Computed values

VZrCN [R3m, rhombohedral]
functional: PBEsol
heat of formation: -1.1 eV/atom

InAl3NAs3 [Cm], +3% biaxial strain in the (001) plane, other dimensions held
functional: CHGNet 0.3.0 (machine-learned potential)
strain energy Es: 13.15 meV per atom
⟨σ∥⟩ (tension positive): 3.136 GPa

ordered Si₀.₅Ge₀.₅ [P6₃/mmc, hexagonal], -2.4% [112̄0] uniaxial strain
functional: PET-OMat-S (machine-learned potential)
strain energy Es: 5.571 meV per atom
uniaxial normal stress (compression negative): -3.392 GPa

rutile hafnium(IV) oxide
functional: HSE06@PBE
calculated direct band gap: 5.733 eV
experiment: HfO2 (monoclinic, P21/c): smallest direct gap = 5.61 eV (powder, 300 K, diffuse reflectance)

ScTaO4 [Pc]
functional: LDA
calculated Eg: 3.0 eV

ordered Sn₀.₅Si₀.₅O₂ [Cmmm, orthorhombic], (100) biaxial strain, ε = -4.5%
functional: PBE
remark: without LO-TO splitting
highest optical phonon frequency at Γ: 908 cm-1

GaAlB2N4 [P3m1], at 8 GPa
functional: rev-vdW-DF2
calculated Eg: 1.2 eV

Cu₂NiSn [Amm2, orthorhombic], -2.4% [010] uniaxial strain
functional: PBEsol
lattice constant a: 4.279 angstrom
lattice parameter b: 5.302 angstrom
c: 9.304 angstrom
mass per unit volume: 9.580 g/cm3
average nearest-neighbour interatomic distance: 2.558 angstrom
minimum first-shell distance around Cu: 2.494 angstrom

SnSb [P-6m2]
functional: PET-OMAD-S (machine-learned potential)
V/N: 26 A^3/atom
experiment: SnSb (Fm-3m): volume = 28.79 Å³/atom (diffraction)

ordered InGa₀.₅Al₀.₅O₃ [P6̄m2, hexagonal], (0001) biaxial strain, ε = -1%
functional: r²SCAN
frequency of the lowest Γ-point optical mode (negative values denote imaginary frequencies): 90.89 cm-1

TiCu₂Al [P4/mmm, tetragonal]
functional: PBE
remark: without LO-TO splitting
highest optical phonon frequency at Γ: 321 cm-1

NiZnSn8 [C222], +1.5% biaxial strain in the (100) plane, other dimensions held
functional: PBE
calculated Eg: 0.0 eV

MoSi2-type Zr₂Pd [I4/mmm, tetragonal]
functional: r2SCAN+rVV10
V/N: 20 A^3/atom
experiment: volume = 19.87 Å³/atom (diffraction)

Sn2Ge5Si [P3m1], +2.25% uniaxial strain along [0001], other dimensions held
functional: LDA
strain energy Es: 5.231 meV per atom
uniaxial normal stress (compression negative): 3.076 GPa

CoRuGeSi [P4mm, tetragonal], (110) biaxial strain, ε = -1%
functional: PBEsol
perpendicular strain ε⊥ along the (110) normal: 0.636 %

Na₂Cr₂B₂O₇ [P2₁/m, monoclinic]
functional: PBE+U
maximum local spin moment: 2.960 μ_B

ordered In₀.₅GaAl₀.₅O₃ [Cm, monoclinic]
functional: PBE+D4
calculated Eg: 1.6 eV

TaPtS₄, atomically thin sheet, in-plane εxx = εyy = +4.5%
functional: PBE
electronic density of states near the Fermi level (within about 0.2 eV): 0.530 states/eV per atom
strain energy Es: 36.31 meV per atom
average in-plane stress (tensile positive): 3.240 N/m

HfSnO4 [P-4m2], at 3 GPa
functional: GW (G₀W₀@LDA)
calculated Eg: 3.2 eV

EuYbMg₄Bi₄ [C2/m, monoclinic]
functional: SevenNet-0 (machine-learned potential)
Hill shear modulus: 10.14 GPa
polycrystalline Young's modulus (Hill): 27.36 GPa

ordered MgS₀.₅Se₀.₅ [P3m1, trigonal], +1% [0001] uniaxial strain
functional: PBEsol
mean transverse normal strain: -0.319 %

LiCaGa [P6̄m2, hexagonal]
functional: AM05
heat of formation: -0.2 eV/atom

ordered NaTa₀.₅Nb₀.₅O₃ [R3, rhombohedral]
functional: PBEsol
average electron effective mass: 0.61 m0

Cd₃BeS₃Se [R3m, rhombohedral], [11̄00], [112̄0] shear strain component = +4.5%
functional: PBEsol
calculated direct band gap: 1.388 eV